Simulation summary

We ran DFT (r2SCAN) on Ba2Ge in Pnma and found that its volume is 39.0 Å^3/atom. When Ba2Ge (Pnma) is measured, the volume is 38.42 Å³/atom (diffraction). We ran DFT (r2SCAN) on K3AlF6 in Fm-3m and found that its volume is 15.6 Å^3/atom. When ScIr3B4 in P6_3/m is calculated with DFT (r2SCAN), the volume is 10.8 Å^3/atom. When ScIr3B4 (P63/m) is measured, the volume is 10.69 Å³/atom (diffraction). We ran r2SCAN+rVV10 on TiSi2N4 in P6_3/mmc (no spin) and found that its volume is 10.2 Å^3/atom. When GeS in Cmc2_1 is calculated with r2SCAN+D4, the volume is 21.6 Å^3/atom. In experiments on GeS (Pnma), the volume is 20.48 Å³/atom (diffraction). When ThTeO4 in Pca21 is calculated with r2SCAN+rVV10, the volume is 14.5 Å^3/atom. When KVO2(OH)2 in Fdd2 is calculated with hybrid DFT (HSE06), the volume is 13.9 Å^3/atom. When KCuSc2Te4 in P2/m is calculated with DFT (r2SCAN), the volume is 29.0 Å^3/atom. When SrNiSn3 in I4mm is calculated with DFT-PBE, the volume is 25.2 Å^3/atom. Experimentally, it has a volume of 24.44 Å³/atom (diffraction). We ran DFT (r2SCAN) on Pd5As in C2/m and found that its volume is 15.1 Å^3/atom. When Pd5As (C2) is measured, the volume is 14.81 Å³/atom (diffraction). We ran r2SCAN+rVV10 on Ra2HgP2 in Ibam and found that its volume is 32.8 Å^3/atom. When LaPdBi2 in P4/nmm is calculated with DFT (r2SCAN), the volume is 27.6 Å^3/atom.